Calculations on rhombohedral As2O2Te [R3m] with PBE yield a computed smallest direct gap of 0.618 eV.

With HSE06, we obtain for a free-standing 2D crystal of Sb2S3 a computed smallest direct gap of 1.967 eV.

Calculations on a free-standing 2D crystal of MoTe2 with HSEsol yield a computed smallest direct gap of 1.718 eV.

With HSE06, we obtain for monoclinic ordered Sc0.75Al0.25N [C2/m] ((001) plane strained biaxially by -2.4%, remaining dimensions unchanged) a computed smallest direct gap of 2.518 eV.

With PBE, we obtain for monoclinic CaPbZrTiO6 [Pm] (+3% isotropic strain within the (010) plane) a computed smallest direct gap of 3.001 eV.

With PBEsol, we obtain for trigonal SrCd2As2 [P-3m1] a computed smallest direct gap of 0.187 eV.

With HSEsol, we obtain for orthorhombic Zn3SeTe2 [Cmc21] a computed smallest direct gap of 1.796 eV.

With LDA, we obtain for cubic perovskite CsSnI3 (+2% [001] uniaxial strain, lateral dimensions fixed) a computed smallest direct gap of 0.356 eV.

With HSE06@PBE, we obtain for MgAl2O4 [R3m] a computed smallest direct gap of 6.226 eV.

With GFN1-xTB (tight binding), we obtain for monoclinic GeC5Si2 [Cm] (+1% axial strain in the [100] direction) a computed smallest direct gap of 2.422 eV.

With LDA, we obtain for trigonal Cd5ZnS3Se3 [P3m1] a computed smallest direct gap of 0.538 eV.

Calculations on Na2PdC2 [P-3m1] with HSE06@PBE yield a computed smallest direct gap of 1.716 eV. When it is measured, the smallest direct gap is 2.09 eV (powder, diffuse reflectance).

With PBE+D3, we obtain for trigonal ordered In0.25Ga0.75Se [P3m1] a computed smallest direct gap of 0.559 eV.

With LDA, we obtain for tetragonal ordered Sc0.5Al0.5N [P4/mmm] ((001) plane strained biaxially by +2%, remaining dimensions unchanged) a computed smallest direct gap of 0.687 eV.

With HSE06@PBE, we obtain for SrCaZr2O6 [P4/mmm] a computed smallest direct gap of 5.615 eV.

Calculations on AlGaN2 [P3m1] with PBE0 yield a computed smallest direct gap of 4.715 eV.

Calculations on GeBi4Te7 [P-3m1] (+1% biaxial strain in the (0001) plane, other dimensions held) with HSE06@PBE yield a computed smallest direct gap of 0.638 eV. In experiments on unstrained GeBi4Te7 (P-3m1), the band gap is 0.22 eV (0 K, intrinsic conductivity against temperature).

With HSE06@PBE, we obtain for monoclinic GeSiAs2O [Cc] ((100) plane strained biaxially by -3.6%, remaining dimensions unchanged) a computed smallest direct gap of 1.302 eV.

Calculations on orthorhombic Si2GeO6 [C222] ((100) plane strained biaxially by +3%, remaining dimensions unchanged) with PBE yield a computed smallest direct gap of 3.984 eV.

With PBE0, we obtain for orthorhombic ordered In0.5Al0.5P0.5As0.5 [Pmm2] a computed smallest direct gap of 2.550 eV.

With LDA (VWN), we obtain for orthorhombic ordered Hg0.25Cd0.75S0.5Se0.5 [Pmm2] (remark: doubtful: the gap is so narrow that the bands may be crossed or inverted) a computed smallest direct gap of 0.077 eV.

With HSE06@PBE, we obtain for rhombohedral ordered MgGe0.5Si0.5O3 [R3] (-3.6% isotropic strain within the (0001) plane) a computed smallest direct gap of 7.238 eV.

With HSE06, we obtain for a free-standing 2D crystal of CdCl2 (+1.6% in-plane biaxial strain) a computed smallest direct gap of 5.213 eV.

Calculations on cubic Mg2Si [Fm-3m] with LDA (VWN) yield a computed smallest direct gap of 1.778 eV. In the lab, Mg2Si (Fm-3m) shows a smallest direct gap of 2.17 eV.